DFT results

formula  symmetry  functional  V/N [A^3/atom]  measured
AuCu3-type UGe3  Pm-3m, cubic  GGA-PBE  18.6  volume 18.60 Å³/atom (diffraction)
NbTiSe4  P2/m, monoclinic  r2SCAN+rVV10  22.1  -
ZnP2O6  I4122  GGA-PBE  28.5  ZnP2O6 (C2/c): volume 11.31 Å³/atom (diffraction)
Fe4Sr3O12  R3m, rhombohedral  r²SCAN  12.2  -
Fe2As2O7  P1, triclinic  r²SCAN  15.0  -
CuTeCl6  C2, monoclinic  r²SCAN  28.1  -
EuSO4  Cmcm, orthorhombic  r²SCAN  14.5  -
Cd2Na2O3  I4_1md, tetragonal  GGA-PBE  16.0  -